FeCo7 in P4/mmm, no. 123; LDA; net spin moment: 1.63 μB per atom
Pb2GeSi in R3m; PBEsol; density of states N(E) averaged over approximately E_F ± 0.2 eV: 0.123 states/eV per atom
NbWAl6 in P4/mmm, no. 123; PBEsol; density of states N(E) averaged over approximately E_F ± 0.2 eV: 0.418 states/eV per atom
thortveitite-type Cd2As2O7 in C2/m; HSE06@PBE; calculated E_g: 3.40 eV
InP, +1.2% shear strain between [110] and [001]; PBE+D3(BJ) (remark: without LO-TO splitting); highest Γ-point phonon frequency: 300 cm⁻¹ [expt.: unstrained InP (zincblende, F-43m): highest zone-centre phonon = 308.2 cm⁻¹ (4.2 K, quoted from earlier work)]
Fe in Fm-3m, no. 225, spins ferromagnetic; PBEsol (remark: doubtful); largest local spin magnetic moment μ_spin: 0.093 μB [expt.: Fe (γ, Fm-3m): ordered moment = 0.7 μB (for Fe, neutron diffraction)]
GaN in P63/mmc, no. 194; RPBE (remark: doubtful); static ε_r: 90.5 [expt.: GaN (2H, P63mc): static permittivity = 8.9]
H4NF-I; r²SCAN; average volume per atom: 10.0 A^3/atom [expt.: volume = 10.17 Å³/atom (diffraction)]
MnFe4B2P in I4/mcm, -4.5% biaxial strain in the (100) plane, other dimensions held; PBEsol; density of states N(E) averaged over approximately E_F ± 0.4 eV: 0.954 states/eV per atom; near-E_F spin polarization: -13.02 %; largest local spin magnetic moment μ_spin: 1.416 μB; strain energy E_s: 66.11 meV/atom; avg. in-plane stress (+ = tension): -27.08 GPa
Sr2MgSn2O7 in P-421m, no. 113; r²SCAN; heat of formation: -2.38 eV per atom
CrSe in P63/mmc, no. 194; PBE (remark: not the ground state); net spin moment: 1.64 μB per atom
BaCd2P2 in P-3m1, no. 164, +0.8% biaxial strain in the (0001) plane; LDA; hole eff. mass (directional harmonic avg.): 0.150 m0; strain energy E_s: 1.168 meV/atom; avg. in-plane stress (+ = tension): 1.045 GPa